Calculated properties

MACE-MPA-0 (machine-learned potential) run on cubic magnesium lead oxide MgPb3O4 (space group P-43m, cubic) finished: volume = 20 Å^3/atom
PBEsol run on cubic intermetallic ZrPtNi4 (space group F-43m, cubic), at 5 GPa finished: volume = 12 Å^3/atom
r²SCAN run on CaMg3La2 (space group P4/mmm) finished: volume = 32 Å^3/atom
vdW-DF3-opt1 run on monoclinic Ag2MgSnS3Se (space group Cm, monoclinic) finished: volume = 24 Å^3/atom
r²SCAN run on LiBSe2 (space group I-42d), at 1.5 GPa finished: volume = 17 Å^3/atom
rigid-ion Morse (force field) run on NiAs-type barium oxide (space group P63/mmc, hexagonal) finished: volume = 21 Å^3/atom
r²SCAN+SOC run on Ca3Zn2Ga (space group P4/mmm), -1% biaxial strain in the (100) plane finished: volume = 24 Å^3/atom
TM run on Mo3IrCuAl3 (space group P3m1) finished: volume = 15 Å^3/atom
r²SCAN run on monoclinic lead tin sulfide PbSn4S5 (space group C2/m, monoclinic) finished: volume = 25 Å^3/atom
PET-OMat-S+D3(BJ) (machine-learned potential) run on monoclinic Zr2PbGeS6Se2 (space group Cm, monoclinic), at 4.5 GPa finished: volume = 20 Å^3/atom
r²SCAN run on orthorhombic calcium palladium copper nitride Ca2PdCuN2 (space group Pmmm, orthorhombic) finished: volume = 16 Å^3/atom
PET-OMAD-S (machine-learned potential) run on trigonal magnesium beryllium phosphide MgBe2P2 (space group P-3m1, trigonal) finished: volume = 14 Å^3/atom
rVV10 run on tetragonal hafnium telluride HfTe (space group P4/nmm, tetragonal) finished: volume = 26 Å^3/atom
HSE06 run on SrLuAgS3 (space group Cmcm) finished: volume = 23 Å^3/atom
MACE-MPA-0 (machine-learned potential) run on rhombohedral intermetallic Ta2W3Mn (space group R-3m, rhombohedral) finished: volume = 16 Å^3/atom
r²SCAN+D3(BJ) run on trigonal Pt4S2Se5Te (space group P3m1, trigonal), +1.5% biaxial strain in the (0001) plane finished: volume = 21 Å^3/atom
r²SCAN+rVV10 run on tetragonal calcium gold germanide CaAu2Ge2 (space group I4/mmm, tetragonal) finished: volume = 20 Å^3/atom [measured: volume 20.08 Å³/atom (diffraction)]
r²SCAN run on tetragonal intermetallic Pd3CoAg2 (space group P4/mmm, tetragonal) finished: volume = 15 Å^3/atom
r²SCAN run on tetragonal intermetallic Fe4Ga3 (space group I4/mmm, tetragonal) finished: volume = 13 Å^3/atom
r²SCAN run on tetragonal intermetallic La3RhZn2 (space group P4/mmm, tetragonal) finished: volume = 25 Å^3/atom
vdW-DF3-opt2 run on tetragonal intermetallic CaY4 (space group I4/m, tetragonal) finished: volume = 32 Å^3/atom
PBE0 run on rhombohedral Cd6ZnS2Se5 (space group R3m, rhombohedral) finished: volume = 27 Å^3/atom
SevenNet-l3i5 (machine-learned potential) run on hexagonal yttrium fluoroselenide (space group P-6m2, hexagonal) finished: volume = 18 Å^3/atom [measured: YSeF (Pnma): volume 21.28 Å³/atom (diffraction)]
SCAN run on Co2STe (space group P-4m2) (remark: doubtful: the cell isn't fully relaxed) finished: volume = 17 Å^3/atom